Computed values

* Sn3Si (space group P-4m2): LDA cell volume per atom 29.7 Å^3/atom
* brookite TiO2 (space group Pbca), +1.6% biaxial strain in the (010) plane: Buckingham (force field) cell volume per atom 10.7 Å^3/atom [experiment: unstrained TiO2 (Pbca): volume 10.72 Å³/atom (diffraction)]